First-principles data

Task: estimate the GGA-PBE result for monoclinic ordered Ga0.5Al1.5O3 (Pm).
Answer: electron effective mass 0.47 m_e

Q: What does GGA-PBE give for tetragonal Ba2ScTaO6 (P4/mmm) (-3.6% biaxial strain in the (001) plane, other dimensions held)?
A: The mean distance to the nearest neighbour is 2.139 Å, the shortest distance from Sc to its first shell of neighbours is 1.991 Å and the longest distance from Sc to its first shell of neighbours is 2.228 Å.

Q: What does PBEsol+D3(BJ) give for Ga5P2As2Sb (Cm) (-1.5% biaxial strain in the (001) plane)?
A: The electron effective mass is 0.06 m_e.

Task: estimate the rVV10 result for trigonal TaVSn2S6TeSe (P3m1) (+2.4% biaxial strain in the (0001) plane).
Answer: magnetic moment 0.1 μB/atom

Task: estimate the GGA-PBEsol result for hexagonal close-packed titanium.
Answer: density of states within about 0.2 eV of the Fermi level 1.060 states/eV per atom, mean Fermi velocity 2.769 10⁵ m/s and energy relative to the bcc structure -103.4 meV/atom

Task: estimate the GGA-PBE result for tetragonal AlAg (P4/mmm).
Answer: lattice constant a 2.871 Å, lattice constant c 12.43 Å, density 6.557 g/cm³, mean distance to the nearest neighbour 2.836 Å and shortest distance from Ag to another atom 2.819 Å

Q: What does DFT-LDA give for trigonal Mg2Zn4SSe5 (P3m1) (-0.8% biaxial strain in the (0001) plane)?
A: The volume is 23 Å³/atom.

Task: estimate the GGA-PBEsol result for cubic CoPt (Pm-3m) (remark: doubtful; without LO-TO splitting).
Answer: highest zone-center phonon 208 cm-1

Task: estimate the GGA-PBE result for CaSnO2S (P4/mmm).
Answer: elastic constant C44 33.79 GPa, Poisson's ratio (Hill average) 0.258, longitudinal speed of sound in a polycrystal 6.280 km/s, transverse speed of sound in a polycrystal 3.587 km/s and elastic Debye temperature 461.1 K

Q: What does GGA-PBE give for half-Heusler DyPtBi?
A: The magnetic moment is 1.6 μB/atom.

As measured, unstrained Zn2NBr (Pna21) has a band gap of 3.28 eV.
Q: What does PBE+D3(BJ) give for trigonal Zn2NBr (P3m1) (on the lattice of Zn2NI)?
A: The calculated band gap is 0.2 eV.

In the lab, LiGaO2 (orthorhombic, point group mm2, Pna21) shows a density of 4.187 g/cm³ (single crystal).
Q: What does GGA-PBEsol give for tetragonal lithium gallium oxide (P4_12_12)?
A: The density is 4.023 g/cm³, the mean distance to the nearest neighbour is 1.863 Å, the lattice constant a is 5.301 Å, the lattice constant c is 6.386 Å and the mean distance from the Ga site to its 4 nearest neighbours is 1.852 Å.

Q: What does DFT-LDA give for trigonal ordered Mo0.5W0.5N (P-3m1) (-2.4% uniaxial strain along [0001])?
A: The density of states within about 0.2 eV of the Fermi level is 0.432 states/eV per atom and the mean Fermi velocity is 7.272 10⁵ m/s.

Q: What does PET-MAD-S 1.6 (machine-learned potential) give for hexagonal Y5Si3Ge (P6_3/mcm)?
A: The volume is 24 Å³/atom.

Task: estimate the r²SCAN result for zincblende magnesium selenide.
Answer: shear modulus (Hill average) 18.02 GPa, Young's modulus (Hill average) 48.31 GPa, energy relative to the wurtzite structure 5.11 meV/atom, Poisson's ratio (Hill average) 0.341 and longitudinal speed of sound in a polycrystal 4.770 km/s

Task: estimate the HSE06@PBE result for In5Ga3Te8 (C2) (+1.6% biaxial strain in the (100) plane, other dimensions held).
Answer: calculated smallest direct gap 0.890 eV

Task: estimate the GGA-PBE result for HfZr2N3 (P-3m1) (+2.25% uniaxial strain along [0001], other dimensions held).
Answer: calculated band gap 0.0 eV

Q: What does LAK give for orthorhombic Pd3Ni3In2Sb2 (Pmm2)?
A: The density of states within about 0.2 eV of the Fermi level is 0.477 states/eV per atom.

Q: What does GGA-PBEsol give for cubic CsRbAgInI6 (F-43m)?
A: The formation energy is -1.0 eV/atom.

Q: What does r²SCAN give for GaInSb2 (P3m1) (remark: without LO-TO splitting)?
A: The highest zone-center phonon is 208 cm-1.

Task: estimate the GGA-PBEsol result for rhombohedral ordered InAl0.5Ga0.5O3 (R3) (+1.5% shear strain between [1-100] and [0001]).
Answer: energy relative to the unstrained cell 0.575 meV/atom and shear stress 1.148 GPa

Task: estimate the GGA-PBEsol result for Ca3CdO4 (Cmmm) (-1% uniaxial strain along [100]).
Answer: energy relative to the unstrained cell 0.811 meV/atom and uniaxial stress, positive in tension -1.753 GPa

Q: What does r²SCAN give for rhombohedral ordered ScIn0.5Ga0.5Se3 (R3) (remark: doubtful: two programs disagree under PBEsol)?
A: The electron effective mass is 0.28 m_e.

Q: What does GGA-PBEsol give for MnO2 (P42/mnm) (on the lattice of PtO2)?
A: The mean distance to the nearest neighbour is 1.975 Å and the mean distance from the Mn site to its 6 nearest neighbours is 1.998 Å.